DFT results

Within PET-OMat-S+D3(BJ) (machine-learned potential), BaCsSb (P4/nmm) is found to have an elastic tensor component C<sub>44</sub> of 3.95 GPa, a ν (Hill average) of 0.305, a longitudinal acoustic velocity (polycrystalline average) of 2.222 km s⁻¹, an aggregate shear-wave velocity V<sub>S</sub> of 1.177 km s⁻¹ and a θ<sub>D</sub> from the mean sound velocity of 105.5 K.
ZrCuIn (F-43m) was studied in SCAN, where its volume equals 20 Å³ per atom.
yttrium dicarbide (P6/mmm) was studied in HSE06, where its electronic density of states near the Fermi level (within about 0.2 eV) equals 0.306 states/eV per atom and its avg. Fermi velocity v<sub>F</sub> equals 7.915 10⁵ m/s.
When unstrained Ni3Sn (Fm-3m) is measured, the volume is 13.37 Å³/atom (diffraction). Within r2SCAN+rVV10, Ni3Sn (I4/mmm) (-3% biaxial strain in the (110) plane) is found to have a volume of 12 Å³ per atom.
Within PBEsol, AlAu<sub>3</sub>Pd<sub>4</sub> (I4/mmm) is found to have a ΔH<sub>f</sub> of -0.4 eV atom⁻¹.
Experiment gives unstrained Zn2SiO4 (willemite, R-3) a band gap of 5.4 eV. Within DD-PBE0, zinc orthosilicate-III (Pnma) ((010)-plane biaxial strain: +1%) is found to have a calculated direct band gap of 6.298 eV.
Sc<sub>2</sub>SrBaTe<sub>6</sub> (Cm) was studied in PBEsol (remark: doubtful), where its direction-averaged optical dielectric constant equals 10.26 and its mean long-wavelength refractive index equals 3.203.
Within PBE0, Cs<sub>3</sub>H<sub>2</sub>F (P-3m1) is found to have a calculated energy gap of 4.5 eV.
Hg<sub>4</sub>Pb<sub>2</sub>Se<sub>3</sub>S<sub>3</sub> (P1) ((001)-plane biaxial strain: +1%) was studied in PET-OMAD-S (machine-learned potential), where its strain energy equals 0.209 meV/atom and its average of the two in-plane principal stresses (tension taken as positive) equals 0.111 GPa.
Within r2SCAN, Nb2Co (I4/mcm) (+3% biaxial strain in the (110) plane, other dimensions held) is found to have a mean nearest-neighbor separation of 2.625 Å, a shortest Nb–X distance (X in the first shell) of 2.627 Å and a first-shell Nb bond distance (max.) of 3.308 Å.
Within PBEsol+D3, Cd5ZnSSe5 (R3) (-1% biaxial strain in the (0001) plane) is found to have a calculated energy gap of 0.8 eV.
MgSbSe2I (C2/m) (+0.8% uniaxial strain along [100]) was studied in PBEsol, where its calculated energy gap equals 1.4 eV.
InAuAg<sub>2</sub> (P4/mmm) (at the lattice parameters of Pd<sub>2</sub>AuIn) was studied in LDA, where its calculated energy gap equals 0.0 eV.
Mn4Fe3Ni (Fmm2) was studied in r2SCAN, where its bulk modulus B equals 307 GPa.
Ag<sub>8</sub>SF<sub>6</sub> (R-3) ((10-10)-plane biaxial strain: +1.5%) was studied in PBEsol (remark: doubtful: the gap is so narrow that the bands may be crossed or inverted), where its calculated direct band gap equals 0.248 eV.
In the lab, Si (Ia-3) at ambient pressure shows a volume of 18.26 Å³/atom (diffraction). elemental silicon-III (at p = 4.5 GPa) was studied in WC, where its volume equals 18 Å³ per atom.
Within LAK, GaW<sub>2</sub>C (R3m) is found to have an electronic density of states near the Fermi level (within about 0.2 eV) of 0.577 states/eV per atom and an avg. Fermi velocity v<sub>F</sub> of 4.516 10⁵ m/s.
Within PBEsol, YInLi<sub>2</sub>Se<sub>4</sub> (P2/m) is found to have a lowest zone-center optical phonon frequency (negative if imaginary) of 52.62 cm⁻¹.
MoYN<sub>3</sub> (P2<sub>1</sub>/m) was studied in PBEsol, where its ΔH<sub>f</sub> equals -1.0 eV atom⁻¹.
IrRhIn2 (P4/mmm) was studied in r2SCAN+SOC, where its electronic density of states near the Fermi level (within about 0.4 eV) equals 0.414 states/eV per atom and its formation energy referenced to the Pm-3m phases of RhIn and IrIn equals -9.129 meV/atom.
Within HSE06, bismuth orthoniobate (C2/c) (+2% biaxial strain parallel to (001), zero out-of-plane strain) is found to have a lowest zone-center optical phonon frequency (negative if imaginary) of 18.63 cm⁻¹.
Ga<sub>3</sub>CuIn<sub>2</sub>O<sub>6</sub> (C2/m) was studied in HSE06, where its ΔH<sub>f</sub> equals -1.4 eV atom⁻¹.
Y<sub>2</sub>Si (Cmcm) was studied in PBEsol, where its ΔH<sub>f</sub> equals -0.6 eV atom⁻¹.
Within EAM (force field), AgPtZr<sub>4</sub> (P4/mmm) is found to have a volume of 21 Å³ per atom.
Within mBEEF, AgInSiTe4 (I-4) is found to have a harmonic average of the effective mass of holes over crystal directions of 0.394 m_e.
Within PBEsol, ZnHgMg<sub>2</sub>S<sub>4</sub> (P3m1) (at p = 1 GPa) (remark: doubtful) is found to have a low-frequency dielectric constant of 10.
Within LDA, Lu2YAlO6 (R-3, No. 148) is found to have a volume of 12 Å³ per atom.
Within PBEsol, Ge<sub>3</sub>Sn<sub>3</sub>C<sub>2</sub> (R3m) is found to have a lowest zone-center optical phonon frequency (negative if imaginary) of 21.17 cm⁻¹.
Ni<sub>5</sub>Ge (Cmmm) was studied in HSE06 (remark: doubtful: the result may have an error that comes from the set-up or the analysis; without LO-TO splitting), where its top zone-centre optical mode equals 447 cm⁻¹.
Cd3SSeTe (Cm, No. 8) was studied in SevenNet-0 (machine-learned potential), where its volume equals 31 Å³ per atom.
Hg<sub>2</sub>Cd<sub>2</sub>S<sub>3</sub>Te (Pc) was studied in PET-OMat-S (machine-learned potential), where its volume equals 29 Å³ per atom.
Pb4HgSTe4 (R3m) was studied in HSE06, where its average electron effective mass equals 0.50 m_e.